Simulation summary

DFT (PBEsol) predicts that Ag-site Hg in rhombohedral KAgF₆ (R-3m) (1 of 4 replaced) (remark: doubtful: two programs disagree under PBEsol) has a calculated largest energy gap near the Fermi level of 0.821 eV.
RS-DDH predicts that A-type yttrium oxide has a calculated largest energy gap near the Fermi level of 6.434 eV and a calculated energy gap between occupied and unoccupied states of 6.434 eV. In the lab, Y2O3 (Ia-3) shows a band gap of 5.5 eV.
r2SCAN+rVV10 predicts that monoclinic Cd₅HgSe₆ (Cm) has a calculated largest energy gap near the Fermi level of 0.705 eV and a calculated energy gap between occupied and unoccupied states of 0.705 eV.
HSE06 hybrid DFT predicts that CdAs2 (I4122) has a calculated largest energy gap near the Fermi level of 0.953 eV and a calculated energy gap between occupied and unoccupied states of 0.953 eV. In experiments on it, the band gap is 1.0 eV (approximate value, crystalline).
DFT (PBEsol) gives ZnSb2 (P43212) a calculated largest energy gap near the Fermi level of 0.753 eV and a calculated energy gap between occupied and unoccupied states of 0.753 eV.
HISS predicts that zinc-blende gallium nitride has a calculated largest energy gap near the Fermi level of 3.858 eV and a calculated energy gap between occupied and unoccupied states of 3.858 eV. Experimentally, it has a band gap of 3.3 eV (zincblende, 0 K).
HSE06 hybrid DFT predicts that As substituting for Bi in Ba2BiTaO6 (C2/m) (1 in 4) has a calculated largest energy gap near the Fermi level of 4.104 eV and a calculated energy gap between occupied and unoccupied states of 4.104 eV. When Ba2BiTaO6 (R-3) is measured, the band gap is 3.2 eV (film, 40 nm, optical absorption).
r2SCAN+D3(BJ) predicts that a neutral As vacancy in monoclinic HfAsO₄F (C2/m) (cell size N_atoms = 28) (remark: doubtful) has a calculated largest energy gap near the Fermi level of 1.605 eV.